First-principles data

Q: What does rigid-ion Morse (force field) give for Ca2ZnO3 in C2/m?
A: The bulk modulus is 129 GPa.

Task: estimate the DFT-PBEsol result for LaNi2PC in Cmcm.
Answer: bulk modulus 148 GPa

Q: What does DFT-r2SCAN give for La2Zn3InAl4 in Amm2?
A: The bulk modulus is 75 GPa.

Task: estimate the MACE-MPA-0 (machine-learned potential) result for ordered CaCuAs0.5Sb0.5 in P-6m2.
Answer: bulk modulus 56 GPa

Q: What does MACE-MPA-0 (machine-learned potential) give for GaMn5 in Cmmm (remark: doubtful: it relaxed to a cell whose proportions differ from the given one's by over 8%)?
A: The bulk modulus is 160 GPa.

Q: What does rev-vdW-DF2 give for BaTl2Se4 in Cccm?
A: The bulk modulus is 26 GPa.

Q: What does PET-OMat-S (machine-learned potential) give for CuCsS in Cmcm?
A: The bulk modulus is 16 GPa.

Q: What does PET-OMat-S (machine-learned potential) give for Hf2Pd3Ag in P4mm?
A: The bulk modulus is 143 GPa.

Q: What does DFT-r2SCAN give for MgBa2B2O6 in R-3m?
A: The bulk modulus is 100 GPa.

Task: estimate the DFT-PBEsol result for Ni2PdHfGe2 in P4mm.
Answer: bulk modulus 165 GPa

Task: estimate the DFT-PBEsol result for FeAlO3 in Amm2 (remark: not the ground state; doubtful).
Answer: bulk modulus 156 GPa

Task: estimate the PET-OMAD-S (machine-learned potential) result for Mo2TiNb in F-43m.
Answer: bulk modulus 188 GPa

Q: What does Stillinger-Weber (force field) give for ordered Cd0.875Hg0.125Se in P3m1?
A: The bulk modulus is 53 GPa.

Q: What does MACE-MPA-0 (machine-learned potential) give for LaNiAl4Ge2 in R-3m?
A: The bulk modulus is 77 GPa.

Task: estimate the DFT-PBEsol result for In3Al2P4As in R3m.
Answer: bulk modulus 71 GPa

Q: What does PET-OMAD-S+D3(BJ) (machine-learned potential) give for In3Ga3P5Bi in Cm?
A: The bulk modulus is 67 GPa.

Q: What does r2SCAN+rVV10 give for Mo3Te5Se in R3?
A: The bulk modulus is 38 GPa.

Q: What does HISS give for ZrAgSe2 in P-3m1?
A: The bulk modulus is 76 GPa.

Q: What does DFT-PBEsol give for HgKF in P4/nmm?
A: The bulk modulus is 18 GPa.

Q: What does optB88-vdW give for AuSr3N in Pm-3m?
A: The bulk modulus is 46 GPa.

Task: estimate the PET-OMat-S (machine-learned potential) result for Sb2Te2Se in P21/m.
Answer: bulk modulus 25 GPa
Experiment gives Sb2Te2Se (R-3m) a bulk modulus of 44 GPa (powder, high-pressure X-ray diffraction).

Task: estimate the DFT-PBEsol result for BiAlGaSb in Cc.
Answer: bulk modulus 47 GPa

Q: What does DFT-PBEsol give for ordered AlP0.5As0.25Sb0.25 in I-4?
A: The bulk modulus is 73 GPa.

Q: What does DFT-HSE06 give for PtNb2Ta2 in Cm?
A: The bulk modulus is 214 GPa.